DFT results

| Compound | Space group | System | measured | Method | Mean atomic volume [Å³ per atom] |
|---|---|---|---|---|---|
| MoPd$_2$ | I4/mmm | - | - | PET-OMAD-S (machine-learned potential) | 14.8 |
| Ba$_2$IrCu | R3m | +0.75% equibiaxial strain in (0001) | - | hybrid DFT (HSE06) | 36.2 |
| MoAlN$_2$ | P3m1 | - | - | OFR2 | 11.1 |
| Bi<sub>2</sub>CdPb | I-42d | - | - | PET-OMAD-S (machine-learned potential) | 39.0 |
| Ba$_2$IrZnN | P4/mmm | - | - | DFT (LDA) | 23.4 |
| Lu$_2$AuCuGe$_2$ | P3m1 | - | - | PET-OMAD-S (machine-learned potential) | 18.5 |
| CdHgSe$_2$ | R3m | - | - | DFT-PBEsol | 28.5 |
| Cd3Zn2Te5 | R3m | - | - | DFT (r2SCAN) | 32.5 |
| Ga$_2$SeTe$_2$ | Cc | -0.5% equibiaxial strain in (010) | - | MACE-MPA-0 (machine-learned potential) | 30.8 |
| CaPdAlSi$_2$ | I$\bar{4}$m2 | - | - | SevenNet-0 (machine-learned potential) | 18.1 |
| Na2MgSnSe4 | I-4 | at 1.5 GPa | - | DFT (r2SCAN) | 27.2 |
| Mg$_4$CoNiO$_6$ | C2/m | - | - | MACE-MPA-0 (machine-learned potential) | 9.8 |
| Al$_3$PSb$_2$ | P3m1 | uniaxially strained by -1.6% along [0001] | - | PET-OMAD-S (machine-learned potential) | 25.8 |
| Nb3CN2 | Amm2 | - | - | vdW-DF2 | 12.5 |
| BaPdBiO6 | P312 | - | - | r2SCAN+rVV10 | 16.0 |
| Sr$_4$BaS$_5$ | I4/mmm | - | - | MACE-MPA-0 (machine-learned potential) | 29.2 |
| SrZrAg$_2$Zn$_2$ | P$\bar{3}$m1 | - | - | r2SCAN+SOC | 22.0 |
| YHBrI | P6$_3$mc | - | - | PET-OMAD-S+D3(BJ) (machine-learned potential) | 22.2 |
| AlIn$_3$GeO$_8$ | Cm | - | - | DFT (r2SCAN) | 12.2 |
| Sc3AlO | Cmmm | - | - | optB86b-vdW | 16.8 |
| Li3NbO4 | I-42m | - | Li3NbO4 (C2/m): volume = 9.48 Å³/atom (300 K, diffraction) | DFT-PBEsol | 11.3 |
| LaCo$_2$B$_2$ | I4/mmm | under 6 GPa | - | DFT (r2SCAN) | 12.7 |
| CsAgAsCl$_6$ | C2 | - | - | r2SCAN+SOC | 33.8 |
| Zr$_2$N | I4$_1$/amd | - | - | TM | 16.3 |